DFT results

compound	symmetry	case	lab value	method	remark	result
orthorhombic Ni2InBi	Pmn21, No. 31	+3.6% axial strain in the [010] direction	-	PBEsol	-	electronic DOS in a window of about ±0.2 eV centered on the Fermi energy 0.616 states/eV per atom; strain-induced change in total energy 4.013 meV per atom; uniaxial normal stress (compression negative) 2.154 GPa
rhombohedral TiMo	R-3m, No. 166	external pressure of 6 GPa	-	AM05	-	electronic DOS in a window of about ±0.2 eV centered on the Fermi energy 1.212 states/eV per atom; ⟨v_F⟩ 4.414 10⁵ m/s
orthorhombic CsGaOSe	Pmm2, No. 25	-	-	PBEsol	-	electronic DOS in a window of about ±0.2 eV centered on the Fermi energy 0.214 states/eV per atom; ⟨v_F⟩ 3.423 10⁵ m/s
tetragonal Cd2HfZrO6	P4/mmm, No. 123	-	-	WC	doubtful	electronic DOS in a window of about ±0.2 eV centered on the Fermi energy 0.075 states/eV per atom
Pt2CdZn	P4/mmm	-	-	r2SCAN	-	electronic DOS in a window of about ±0.2 eV centered on the Fermi energy 0.218 states/eV per atom; ⟨v_F⟩ 11.06 10⁵ m/s
TaPbCSn	Pmm2	at 10 GPa	-	r2SCAN	-	electronic DOS in a window of about ±0.2 eV centered on the Fermi energy 0.550 states/eV per atom; ⟨v_F⟩ 4.407 10⁵ m/s
Co5Pd3	Pm	-	-	PBEsol	-	electronic DOS in a window of about ±0.2 eV centered on the Fermi energy 0.876 states/eV per atom; electron spin polarization in an energy window around E_F -63.11 %; largest atomic spin magnetic moment 1.820 μB
tetragonal Cd3BN3	P4/mmm, No. 123	+1% axial strain in the [100] direction	-	rev-vdW-DF2	-	electronic DOS in a window of about ±0.2 eV centered on the Fermi energy 0.083 states/eV per atom
hexagonal CdCu5	P6/mmm, No. 191	-	-	SCAN	-	electronic DOS in a window of about ±0.2 eV centered on the Fermi energy 0.317 states/eV per atom
Hg5Sb	R32	-	-	PBEsol	-	electronic DOS in a window of about ±0.2 eV centered on the Fermi energy 0.397 states/eV per atom
hexagonal ZrNiAl	P-62m, No. 189	+2% (11-20) biaxial strain	-	PBEsol	-	electronic DOS in a window of about ±0.2 eV centered on the Fermi energy 0.566 states/eV per atom
monoclinic Ni3Cu3Sn2	Pm, No. 6	external pressure of 9 GPa	-	r2SCAN	-	electronic DOS in a window of about ±0.2 eV centered on the Fermi energy 0.453 states/eV per atom
hexagonal La2AgCuSi2	P-6m2, No. 187	+0.8% axial strain in the [0001] direction	-	PBEsol	-	electronic DOS in a window of about ±0.2 eV centered on the Fermi energy 0.667 states/eV per atom; strain-induced change in total energy 0.388 meV per atom; uniaxial normal stress (compression negative) 0.638 GPa
rhombohedral CoAgSi2As2	R3m, No. 160	-	-	PBE	-	electronic DOS in a window of about ±0.2 eV centered on the Fermi energy 0.446 states/eV per atom
monoclinic GaB2N2Sb	Cm, No. 8	external pressure of 2 GPa	-	LDA+SOC	-	electronic DOS in a window of about ±0.2 eV centered on the Fermi energy 0.304 states/eV per atom
PtAg	Pm	-	-	r2SCAN	-	electronic DOS in a window of about ±0.2 eV centered on the Fermi energy 0.531 states/eV per atom
rock-salt NbC	Fm-3m, No. 225	-	shear modulus 188 GPa (B1, 300 K), Young's modulus 488 GPa (room-temperature experiment of Brown et al. 1966), C11 620 GPa (rock salt, single crystal), C12 200 GPa (rock salt, single crystal)	r2SCAN	-	electronic DOS in a window of about ±0.2 eV centered on the Fermi energy 0.354 states/eV per atom; ⟨v_F⟩ 8.416 10⁵ m/s; shear modulus (VRH average) 211.8 GPa; Young's modulus (Voigt–Reuss–Hill average) 518.3 GPa; C11 676.2 GPa; C12 130.7 GPa
orthorhombic ordered Sn0.5Ge0.5	Pmna, No. 53	-	-	rSCAN	-	electronic DOS in a window of about ±0.2 eV centered on the Fermi energy 0.068 states/eV per atom
tetragonal Ti2Ag	I4/mmm, No. 139	same cell size and shape as Zr2Ag	-	PBE	doubtful	electronic DOS in a window of about ±0.2 eV centered on the Fermi energy 0.672 states/eV per atom
tetragonal InAuO	P4/mmm, No. 123	-	-	PBE	-	electronic DOS in a window of about ±0.2 eV centered on the Fermi energy 0.342 states/eV per atom; ⟨v_F⟩ 6.166 10⁵ m/s
rhombohedral NiRu	R-3m, No. 166	-	-	PBE	-	electronic DOS in a window of about ±0.2 eV centered on the Fermi energy 1.287 states/eV per atom; ⟨v_F⟩ 3.771 10⁵ m/s
ReSTe	-	sheet	-	revPBE+SOC	-	electronic DOS in a window of about ±0.2 eV centered on the Fermi energy 0.831 states/eV per atom
HfMoN2	P-3m1	-	-	r2SCAN	doubtful: the k-mesh, or the interpolation on it, may be too coarse	electronic DOS in a window of about ±0.2 eV centered on the Fermi energy 0.272 states/eV per atom; ⟨v_F⟩ 3.658 10⁵ m/s
hexagonal NbSSe	P-6m2, No. 187	+1% axial strain in the [1-100] direction	-	LDA	doubtful: the differences between the cells may be largely numerical noise or rounding	electronic DOS in a window of about ±0.2 eV centered on the Fermi energy 0.887 states/eV per atom